Computed values

Crystal & Symmetry & Case & experiment & Functional & Atomic volume [Å3/atom] \\
\hline
MoB2 & P63/mmc & - & MoB2 (P6/mmm): volume = 8.36 Å³/atom (diffraction) & MACE-MPA-0 (machine-learned potential) & 9.3 \\
NiAg2Cu4 & I4mm & biaxial ε_∥ = -3%, (001) plane & - & vdW-DF-C09 & 12.6 \\
MgCdSi & I-4m2 & - & - & PBEsol & 21.6 \\
Mo3SnS8 & P-6m2 & - & - & rev-vdW-DF2 & 19.0 \\
VMo3C2 & Pc & biaxial ε_∥ = -1%, (001) plane & - & PBEsol & 11.7 \\
wurtzite GaP & P63mc & +2.4% [11-20] uniaxial strain & unstrained GaP (F-43m): volume = 20.24 Å³/atom (diffraction) & PET-OMAD-S (machine-learned potential) & 20.3 \\
WSe3 & P4/ncc & - & - & PBEsol & 28.4 \\
wurtzite AlAs & P63mc & - & AlAs (F-43m): volume = 22.67 Å³/atom (diffraction) & SevenNet-l3i5+D3(BJ) (machine-learned potential) & 22.8 \\
CsScNb2O7 & P4/mmm & - & - & MACE-MPA-0 (machine-learned potential) & 15.7 \\
MgZn3O4 & P3m1 & biaxial ε_∥ = -0.5%, (0001) plane & - & PBE & 12.3 \\
Ge2SiN4 & I-42d & biaxial ε_∥ = +2%, (001) plane & - & MACE-MPA-0 (machine-learned potential) & 11.3 \\
Sc2AgAl & F-43m & - & - & SCAN & 19.3 \\
vacancy-ordered double perovskite Rb2SnCl6 & - & - & volume = 28.94 Å³/atom (diffraction) & PBE+D3 & 30.6 \\
W2S3Se & P3m1 & - & - & MACE-MPA-0+D3(BJ) (machine-learned potential) & 18.5 \\
Sn2Zn3As2O2 & I4/mmm & - & - & r²SCAN & 17.0 \\
bromargyrite (AgBr) & - & at a pressure of 1.5 GPa & AgBr (Fm-3m) at ambient pressure: volume = 24.07 Å³/atom (diffraction) & PBE & 24.1 \\